Computed values

Compound; Symmetry; Case; experiment; Functional; Remark; Result
alpha-vanadium(V) oxide; Pmmn, #59; -; smallest direct gap = 2.3 eV (powder, diffuse reflectance); HSE06 hybrid DFT; doubtful: it relaxed to a cell whose proportions differ from the given one's by over 8%; calculated E_g (direct) 4.067 eV
YPt2Al; P63/mmc; (10-10) surface, 3.7 Å film; -; DFT (PBEsol); -; density of states N(E) averaged over approximately E_F ± 0.2 eV 0.552 states/eV per atom
CuRu₂Ti₃; P4/mmm, #123; -; -; r2SCAN+SOC; -; E_f -0.57 eV/atom
SScSe(100); P2₁, #4; 3.7 Å thick film; -; r2SCAN meta-GGA; doubtful: the cell's symmetry or starting geometry may have kept it from a lower structure; density of states N(E) averaged over approximately E_F ± 0.2 eV 0.164 states/eV per atom
Ca2HFCl2; P-4m2; -; -; r2SCAN+D3(BJ); -; incompressibility 56 GPa
AgPd₂W; P4/mmm, #123; neutral Ag(Pd), 32-atom cell, chemical potentials of the pure elements; -; PET-MAD-S 1.6 (machine-learned potential); -; E_f 0.97 eV
Au₂Ge₂ScY(112̄0); P3m1, #156; 8.7 Å thick film; -; PET-MAD-S 1.6 (machine-learned potential); -; specific surface energy 1.31 J/m^2
strontium peroxide; Cmcm, #63; Rb(Sr), substituted fraction x = 1/12; -; DFT (PBEsol); doubtful: the moment doesn't fit the electron count, so bands are partly filled on this k-mesh; "net μ_spin per cell 0.777 Bohr magnetons; maximum atom-resolved spin moment 0.102 Bohr magnetons"
GaLa₂Pd; P4/mmm, #123; -; -; TASK; doubtful; density of states N(E) averaged over approximately E_F ± 0.2 eV 0.493 states/eV per atom
L12 CrNi3; Pm-3m; neutral O interstitial, 32-atom cell, Cr-rich; -; MS0; doubtful: it includes the strain energy of another functional's geometry; E_f 1.37 eV
Hf₂S₈SnZr; C2/m, #12; ultrathin sheet, thickness of 2 layers; -; DFT-LDA; -; direction-averaged hole mass m_h (harmonic mean) 0.314 m_e
CoIr₂Sc₃; P3̄m1, #164; -; -; HISS; -; "density of states N(E) averaged over approximately E_F ± 0.4 eV 0.268 states/eV per atom; spin polarization P close to the Fermi level 2.46 %; maximum atom-resolved spin moment 1.638 Bohr magnetons"
Cs₂F₆GaRb; Fm3̄m, #225; Se(F), substituted fraction x = 1/18; -; DFT (PBEsol); -; "net μ_spin per cell 1 Bohr magnetons; maximum atom-resolved spin moment 0.585 Bohr magnetons"
CuS₄Se₄Zr₄(001); F4̄3m, #216; 15.6 Å thick film; -; r2SCAN+SOC; -; density of states N(E) averaged over approximately E_F ± 0.2 eV 0.249 states/eV per atom
Cd₂HgSSe₂(112̄0); P3m1, #156; 6.4 Å thick film; -; HSE06 hybrid DFT; -; specific surface energy 0.30 J/m^2
RhNiP; P-62m; (10-10) surface, 15.3 Å film; -; r2SCAN meta-GGA; -; work function 4.95 eV
Sc4NS; C2/m; (010) surface, 8.4 Å film; -; DFT-LDA; -; work function 3.13 eV
Na2CoSnO4; P2/m; Sb substituting for Sn, 1 in 4; -; DFT (PBEsol); -; ΔE_sub 1.23 eV
Al₁₁CaRh; P1̄, #2; neutral Va(Al) (next to 9 Al, 2 Ca and 1 Rh), calculated in a cell of 26 atoms; -; r2SCAN meta-GGA; -; "average displacement of first-nearest-neighbor atoms away from the defect site -0.036 Å; max. displacement of host atoms 0.241 Å"
La₂LiO₆Ta(112̄0); R3̄, #148; 8.5 Å thick film; -; HSE06 hybrid DFT; doubtful: the cells may differ in a second way, such as a distortion that only some of them made, so their differences needn't come from the stated change; calculated band-gap energy 5.15 eV
Ag9Zn2Al; P4/mmm; neutral Ag vacancy (site 1 of 4), 24-atom cell, from the pure elements; -; DFT-LDA; doubtful: it includes the strain energy of another functional's geometry; E_f 1.03 eV
Ag₂Al₅Ni; R3m, #160; Zn(Ag) (next to 6 Ag and 6 Al), substituted fraction x = 1/8; -; HISS; -; density of states N(E) averaged over approximately E_F ± 0.4 eV 0.291 states/eV per atom
Sc₂ZnZr; P4/mmm, #123; -; -; HSE06 hybrid DFT; -; calculated band-gap energy 0.00 eV
LaRuSn₃; I4mm, #107; -; LaRuSn3 (Pm-3n): volume = 23.34 Å³/atom (diffraction); r2SCAN+SOC; -; V/N 25.2 Å^3/atom
Hf₅N₅Ti; C2/m, #12; -; -; DFT (PBEsol); -; "density of states N(E) averaged over approximately E_F ± 0.4 eV 0.388 states/eV per atom; isotropic shear modulus μ (Hill approximation) 137.6 GPa; Young's modulus E in the Hill approximation 348.7 GPa; ν (Hill average) 0.267; longitudinal sound velocity v_l (polycrystalline) 5.848 km/s; speed of sound (shear waves, polycrystal) 3.296 km/s"
Cu₂Mg₂Sn₂Sr(112̄0); R3̄m, #166; 11.2 Å thick film; -; DFT (PBEsol); -; work function 3.90 eV
CaCoPdGe2; I-4m2; -; -; HSE12; -; "density of states N(E) averaged over approximately E_F ± 0.4 eV 0.314 states/eV per atom; spin polarization P close to the Fermi level 4.59 %; maximum atom-resolved spin moment 1.891 Bohr magnetons"
Hg₂LaPd₂; Fmmm, #69; -; -; BEEF-vdW; -; V/N 23.9 Å^3/atom
Al₃Mg₂Rh; R3̄m, #166; Ru(Rh), substituted fraction x = 1/4; -; r2SCAN+rVV10; -; density of states N(E) averaged over approximately E_F ± 0.4 eV 0.340 states/eV per atom
CoPTe(010); P2₁/c, #14; 11.5 Å thick film; -; HSE06 hybrid DFT; doubtful: it includes the strain energy of another functional's geometry; specific surface energy 1.22 J/m^2
Ni₂RuSc₅; I4/mcm, #140; neutral Va(Ni), 32-atom cell, chemical potentials of the pure elements; -; DFT (PBEsol); -; E_f 1.27 eV
cubic hafnium pyrovanadate; Pa3̄, #205; Zr(Hf), substituted fraction x = 1/4; -; HSE06 hybrid DFT; -; "calculated largest eigenvalue gap in the neighborhood of the Fermi level 4.112 eV; calculated gap between the highest occupied and lowest unoccupied levels 4.112 eV"